crystal & space group & case & observed & theory & result \\
\hline
Os3TlO9 & P6/mmm & - & - & r²SCAN+rVV10 & mean atomic volume 13.1 Å^3/atom \\
InK5Se4 & Pmn21 & - & - & HSE06 hybrid DFT & calculated band-gap energy 2.91 eV \\
Al6Mg5O14 & P-1 & temperature: 300 & - & r2SCAN meta-GGA & fractional four-phonon contribution to the inverse lifetime of heat-carrying phonons at room temperature from Boltzmann transport theory at the r2SCAN level 2.8 %; phonon mean free path at 50% cumulative lattice thermal conductivity at room temperature (BTE, r2SCAN) 66.0 nm \\
AlLiSiTe4 & Pm & - & - & r2SCAN meta-GGA & crystal density 4.33 g cm⁻³; formation energy ΔE_cp relative to the most competing phases 79 meV/atom; cohesive energy of the solid 3.16 eV/atom \\
ordered Mg0.25Cd0.25Zn0.5As & P21 & - & - & HSE06, on the structure from r²SCAN, of the electrons alone, at long wavelengths & Δn (HSE06) 0.273; refractive index n (HSE06) 3.748 \\
Ge2W3O13 & P1 & - & - & r2SCAN meta-GGA & incompressibility 42 GPa \\
MnMgS2 & P-4m2 & - & - & r2SCAN meta-GGA & largest local moment 4.16 Bohr magnetons; J_s 0.00 T; energy by which FM order is favored over the best competing order -106 meV per magnetic atom \\
GaHg2AgS4 & I-42m & - & - & r²SCAN with the gap of HSE06, with independent particles & n_max at 1550 nm 2.72 \\
ordered Ge0.9Si0.1 & Imm2 & - & - & r2SCAN meta-GGA & ΔE_f 0.00 eV/atom \\
K2Hf3O8 & P21/m & - & - & r²SCAN0 & mean atomic volume 14.7 Å^3/atom \\
Cs2HgSnTe4 & I-42m & - & - & PBEsol-1/2 & PBEsol-1/2 band gap indirectness (E_dir − E_g) 0.31 eV \\
In3Ni2Sc3 & P-62m & - & - & r2SCAN meta-GGA & net magnetic moment μ 0.00 μB per atom \\
lithium carbide & P63/mmc & - & Li2C2 (Immm): volume 11.99 Å³/atom (diffraction) & r²SCAN+rVV10 & mean atomic volume 12.1 Å^3/atom \\
zircon-type lutetium orthovanadate(100) surface & I41/amd & - & - & r2SCAN meta-GGA & surface energy 0.68 J m-2 \\
Co3Te4I2 & P-3m1 & - & - & r²SCAN+D4 & calculated band-gap energy 0.00 eV \\
GaZnGeN3 & P21 & temperature: 300 & - & r2SCAN meta-GGA & c-axis phonon thermal conductivity κ_ph at room temperature (Boltzmann transport equation, r²SCAN meta-GGA) 74.59 W/m·K \\
Al3ThC3 & P63/mmc & - & - & r2SCAN meta-GGA & plasma frequency anisotropy ω_p,mid/ω_p,max along the principal axes 1; solar absorption efficiency of a flat surface 63 %; light transmittance τ_v of a layer of thickness 200 nm under daylight illumination 0.00 %; plasmonic figure of merit −ε′/ε″ at 555 nm 0.00; reflectance at 555 nm 36 %; variation of reflectance R with polarisation at 555 nm 18 points \\
scandium aluminate & R3c & - & - & r2SCAN meta-GGA & r2SCAN electronic dielectric constant 3.91 \\
WGd6O12 & R-3 & - & - & HSE06, on the structure from r²SCAN & optical dielectric constant 4.14 \\
beryllium hydride & Cmce & - & BeH2 (Ibam): volume 8.09 Å³/atom (diffraction) & r2SCAN meta-GGA & mean atomic volume 9.8 Å^3/atom \\
LiScO2 & I41/amd & (101) surface & - & r2SCAN meta-GGA & surface energy 1.05 J m-2 \\
BiLa9P6S2 & P-3m1 & - & - & r2SCAN meta-GGA & ΔE_f -1.92 eV/atom \\
Bi2BaO4 & C2/m & - & - & r2SCAN meta-GGA & R(58.4 nm) from TDDFT 5.5 %; R(30.4 nm) from TDDFT 0.41 %; attenuation length at a wavelength of 58.4 nm from time-dependent DFT 10.1 nm; attenuation length at a wavelength of 30.4 nm from time-dependent DFT 23.0 nm \\
Al2InMgAs3Se & Pmm2 & - & - & HSE06 hybrid DFT & calculated band-gap energy 1.75 eV \\